Simulation summary

formula & space group & case & theory & remark & result & experiment \\
\hline
monoclinic Hf3SSe3Te2 & Cm & - & PBE+D3(BJ) & - & unit-cell parameter a 19.50 angstrom; cell parameter along the b axis 3.715 angstrom; c 6.339 angstrom; crystal density 7.672 g cm⁻³; mean NN distance 2.656 angstrom; ∠(a, c) of the conventional cell 93.01 degrees & - \\
cotunnite-type stannous chloride & - & - & rev-vdW-DF2 & - & unit-cell parameter a 7.707 angstrom; cell parameter along the b axis 4.385 angstrom; c 9.190 angstrom & a = 7.793, b = 4.43, c = 9.207 Å (diffraction, on the paper's own axes) \\
Si6Ge5C & Cm & P substituting for Ge (site 1 of 3), 6.67% P & r2SCAN & - & unit-cell parameter a 6.489 angstrom; cell parameter along the b axis 11.32 angstrom; c 6.479 angstrom; mean dopant–neighbour distance over the 4 closest atoms 2.310 angstrom; relative change in volume per atom -1.103 % & - \\
rhombohedral PtTe & R-3m & antimony-for-tellurium substitution (SbTe), 12.5% Sb & PBE+D3(BJ) & - & unit-cell parameter a 3.962 angstrom; c 19.65 angstrom; mean dopant–neighbour distance over the 3 closest atoms 2.609 angstrom; relative change in volume per atom -0.202 % & - \\
tetragonal Cd2SSe & P4/nmm & arsenic-for-sulfur substitution (AsS), 1 in 8 & r²SCAN+rVV10 & - & unit-cell parameter a 3.931 angstrom; c 11.12 angstrom; mean dopant–neighbour distance over the 6 closest atoms 2.776 angstrom; relative change in volume per atom 0.615 % & - \\
monoclinic zirconium disulfide (ZrS2) & P2_1/c & - & PBEsol & - & unit-cell parameter a 6.043 angstrom; cell parameter along the b axis 6.346 angstrom; c 6.299 angstrom; crystal density 4.328 g cm⁻³; mean NN distance 2.521 angstrom; ∠(a, c) of the conventional cell 99.29 degrees & ZrS2 (hexagonal, P-3m1): density = 3.82 g/cm³ (298 K) \\
rhombohedral ZnMgO2 & R-3m & antimony-for-magnesium substitution (SbMg), under -1.6% of biaxial strain in the (0001) plane ({111} on the underlying cubic axes), 1 in 7 & PBE & - & unit-cell parameter a 2.993 angstrom; c 15.51 angstrom; mean dopant–neighbour distance over the 6 closest atoms 2.272 angstrom; relative change in volume per atom 3.744 % & - \\
tetragonal niobium dioxide (NbO2) & I4_1/a & - & PBEsol & - & unit-cell parameter a 9.600 angstrom; c 5.990 angstrom & - \\
monoclinic Al2Au2EuK & Cm & lithium-for-gold substitution (LiAu) (7-fold site), 25% Li & PBE & - & unit-cell parameter a 11.30 angstrom; cell parameter along the b axis 4.774 angstrom; c 7.725 angstrom; mean dopant–neighbour distance over the 2 closest atoms 2.740 angstrom; relative change in volume per atom 2.231 % & - \\
Ni2Cu3 & I4/mmm & - & PBEsol & - & unit-cell parameter a 2.482 angstrom; c 17.67 angstrom; crystal density 9.394 g cm⁻³; mean NN distance 2.478 angstrom; closest atom–atom distance 2.477 angstrom & - \\
tetragonal Cu2SrS2 & I4/mmm & - & PBEsol & - & unit-cell parameter a 3.736 angstrom; c 12.28 angstrom & - \\
monoclinic Sn2Pb3S4Se & Cm & antimony-for-tin substitution (SbSn) (next to 3 S and 3 Se), 1 in 6 & PBE & - & unit-cell parameter a 7.296 angstrom; cell parameter along the b axis 4.177 angstrom; c 17.71 angstrom; mean dopant–neighbour distance over the 6 closest atoms 2.878 angstrom; relative change in volume per atom -0.407 % & - \\
Sc2Ge2S5 & - & two-dimensional structure & PBE & - & unit-cell parameter a 3.788 angstrom; geometric thickness (center to center of the outermost atoms) 12.18 angstrom & - \\
triclinic Ga7As3PSb3 & P1 & silicon-for-gallium substitution (SiGa) (site 4 of 7), 1 in 14 & PBE & - & unit-cell parameter a 7.247 angstrom; cell parameter along the b axis 7.229 angstrom; c 7.286 angstrom; mean dopant–neighbour distance over the 4 closest atoms 2.512 angstrom; relative change in volume per atom 0.960 % & - \\
monoclinic selenium (Se) & C2 & - & PBE+D3(BJ) & - & unit-cell parameter a 7.032 angstrom; cell parameter along the b axis 4.062 angstrom; c 5.133 angstrom; crystal density 5.366 g cm⁻³; mean NN distance 2.444 angstrom; mean bond length at the Se site for 2-fold coordination 2.444 angstrom & Se (phase not stated): density = 4.82 g/cm³ (given as specific gravity) \\
monoclinic Al2GaPAs2 & Pm & germanium-for-phosphorus substitution (GeP) (next to 3 Al and 1 Ga), 1 in 4 & PBE & - & unit-cell parameter a 6.907 angstrom; cell parameter along the b axis 4.033 angstrom; c 9.901 angstrom; mean dopant–neighbour distance over the 4 closest atoms 2.474 angstrom; relative change in volume per atom 1.468 % & - \\
cubic Hf3N4 & I-43d & - & PBE & - & unit-cell parameter a 6.711 angstrom & a = 6.702 Å (powder) \\
trigonal VNbTaN3 & P3m1 & - & PBEsol & - & unit-cell parameter a 2.873 angstrom; c 8.355 angstrom & - \\
rhombohedral AlInAsSb & R3m & - & PBE & - & unit-cell parameter a 4.397 angstrom; c 21.44 angstrom & - \\
rhombohedral InSbSTe2 & R3m & - & PBE+D3(BJ) & - & unit-cell parameter a 4.180 angstrom; c 27.96 angstrom; crystal density 6.167 g cm⁻³; mean NN distance 2.855 angstrom; mean interlayer d-spacing 9.322 angstrom & - \\
Cr3Ge & Pm-3n & V substituting for Cr, 4.17% V & PBEsol & - & unit-cell parameter a 4.535 angstrom; mean dopant–neighbour distance over the 14 closest atoms 2.642 angstrom; relative change in volume per atom 0.420 % & - \\
rhombohedral FeBi2ScO6 & R3 & - & r2SCAN & not the ground state & unit-cell parameter a 5.672 angstrom; c 14.18 angstrom & - \\
tetragonal In2AsSb & P-4m2 & tin-for-arsenic substitution (SnAs), 1 in 8 & r2SCAN & - & unit-cell parameter a 4.497 angstrom; c 6.368 angstrom; mean dopant–neighbour distance over the 4 closest atoms 2.792 angstrom; relative change in volume per atom 1.250 % & - \\
orthorhombic NiCoGe2 & Pmc2_1 & under +2% of biaxial strain in the (100) plane (on the ordered crystal's own axes) & PBE & - & unit-cell parameter a 3.316 angstrom; cell parameter along the b axis 6.062 angstrom; c 5.405 angstrom & - \\